Computed values

Measurements on SrO (Fm-3m) find a refractive index of 1.87 (rock-salt, at 589 nm). We ran HSE06+BSE on rock-salt SrO (Fm-3m) and found that its refractive index at 589 nm with excitons is 2.077.
We ran GAM on Cd2Sn2AsSb3 (C2) and found that its volume is 36.4 Å³/atom.
In experiments on MgGeO3 (R-3), the volume is 9.67 Å³/atom (diffraction). We ran PET-OMat-S+D3(BJ) (machine-learned potential) on ilmenite-type MgGeO3 (R-3) and found that its volume is 9.9 Å³/atom.
We ran DFT (PBEsol) on TaRhNiMn (I-4m2) (remark: not the ground state) and found that its lowest optical phonon at the zone centre (negative if imaginary) is 159.0 cm⁻¹.